Simulation summary

## AlBO3(1 1 0) in No. 15
r²SCAN+rVV10 results
IE (semilocal DFT): 7.44 eV
electron affinity Eea calculated with a semilocal XC functional: -0.05 eV

## MoO3 in P213
a learned potential, on slabs that it relaxed and DFT didn't results
Wulff-averaged surface energy from slabs optimized by a machine learning interatomic potential without DFT relaxation: 0.46 J/m2
percentage area of the dominant form in the equilibrium habit, from slabs optimised with a machine-learned interatomic potential and not DFT: 45 %
equilibrium crystal shape (ECS) flatness (slabs relaxed by ML potential, not DFT): 1
equilibrium crystal shape (ECS) elongation from MLFF-relaxed slabs without DFT relaxation: 1
ECS sphericity from MLFF-relaxed slabs without DFT relaxation: 0.92

## emplectite CuBiS2(0 1 5)
r²SCAN+D4 results
surface energy σ: 0.47 J/m2

## V14Mo14O76Te in P1
HSE06 hybrid DFT results
calculated energy band gap: 1.74 eV

## PtZn8Te7 in No. 216
r2SCAN meta-GGA results
calculated energy band gap: 0.85 eV

## VBO4 in I-4
r²SCAN+U results
shear modulus: 25 GPa
E: 53 GPa

## Hf2LiN3 in No. 164
DFT (PBEsol) results
cell volume per atom: 11.3 Å³ per atom

## SiTeO5 in C2/c
r2SCAN meta-GGA results
incompressibility: 108 GPa

## ZnMg3O4 in No. 166
HSE06 hybrid DFT results
calculated energy band gap: 5.19 eV

## low-temperature monoclinic BiBaO3 in No. 14
r2SCAN meta-GGA results
r2SCAN-calculated ε_inf: 8.38
experimental value: BiBaO3 (C2/m): electronic permittivity 5.7

## Ca3MgSi4O12 in Ia-3
r2SCAN meta-GGA results
shear modulus: 106 GPa
E: 262 GPa

## Al15InC4O16 in No. 6
r2SCAN meta-GGA results
formation energy: -2.40 eV/atom

## Nb2O5 in No. 59
rev-vdW-DF2 results
cell volume per atom: 14.1 Å³ per atom
experimental value: Nb2O5 (C2/c): volume 11.91 Å³/atom (diffraction)

## GeS in No. 62
HSE06 hybrid DFT results
calculated energy band gap: 1.07 eV
experimental value: GeS (orthorhombic, Pnma): band gap 1.8 eV

## LiGeSe2(1 0 0) in No. 14, against: water
band alignment in G0W0 (on r²SCAN's bands) results
remark: about 1.4 eV more on a face of like energy
ionization energy (G0W0): 6.22 eV
electron affinity χ at the G_0W_0 level: 3.49 eV
O₂/H₂O redox energy at pH 7 relative to the G0W0 quasiparticle VBM: 0.97 eV

## Al20MgLi2 in No. 107
r2SCAN meta-GGA results
formation energy: -0.02 eV/atom